inverse spinel magnesium thioindate [#74] by PBE -> lattice constant a 7.722 Å, lattice constant b 7.650 Å, lattice constant c 10.820 Å
CsGdHgSe3 [Cmcm] by HSE06+D3 -> energy of formation -1.45 eV/atom
PbAlO(BO3) [Pnma] by LDA -> volume 11.1 Å³/atom; vs lab value: volume = 11.33 Å³/atom (diffraction)
chalcopyrite AgGaS2 [I-42d] by B3LYP -> electronic permittivity 5.79; vs lab value: electronic permittivity = 5.7 (optical reflectivity)
spodumene (LiAlSi2O6) by r²SCAN -> elastic constant C33 287 GPa, elastic constant C44 104 GPa, elastic constant C66 83.4 GPa
Pb4V2O4(Se2O5)(SeO3)4 [#43] by PBE+U -> volume 16.6 Å³/atom; vs lab value: volume = 15.07 Å³/atom (296 K, diffraction)
rock-salt yttrium monoantimonide by rVV10 -> energy of formation -1.13 eV/atom; vs lab value: formation enthalpy = -1.292 eV/atom (powder, high-temperature direct synthesis calorimetry)
K3Nb2AsSe11 [#9] by r²SCAN+rVV10 -> volume 27.6 Å³/atom; vs lab value: volume = 27.76 Å³/atom (diffraction)
Li2SO4·H2O [#4] by revPBE+D3 -> static permittivity 5.2; vs lab value: static permittivity = 6.5 (298 K, component eps33)
KSb5S8 [Pc], on the r2SCAN+rVV10 structure by HSE06 -> theoretical least direct gap 2.22 eV; vs lab value: optical gap = 1.82 eV (crystalline)
iron dibromide [#164] by r²SCAN+D3, with HSE06's ε∞ (remark: D3 may have made this false) -> static permittivity 25.3
γ-dinickel orthosilicate by r²SCAN -> isotropic shear modulus 108 GPa, isotropic Young's modulus 279 GPa, isotropic Poisson's ratio 0.297, elastic constant C11 380 GPa, elastic constant C12 155 GPa, elastic constant C13 155 GPa; vs lab value: shear modulus = 106 GPa (spinel, single crystal, 298 K), C11 = 366 GPa (single crystal, 293 K, Brillouin spectroscopy), C12 = 155 GPa (single crystal, 293 K, Brillouin spectroscopy); Ni2SiO4 (olivine, Pnma): Poisson's ratio = 0.29 (single crystal, 298 K, Hill average of single-crystal constants, Brillouin scattering)
orthorhombic silicon(IV) sulfide [#72] by rVV10 -> energy of formation -0.64 eV/atom; vs lab value: formation enthalpy = -250 kJ/mol (298 K, thermochemical tables)
barium gallium selenide Ba2GaSe4 [#14], on the r2SCAN+rVV10 structure by G0W0 from r²SCAN -> theoretical least direct gap 2.53 eV; vs lab value: band gap = 1.63 eV (UV/vis/NIR diffuse reflectance)
L12 scandium trialuminide by HSE06 -> volume 17.1 Å³/atom
D022 vanadium trialuminide by r²SCANh -> volume 14.3 Å³/atom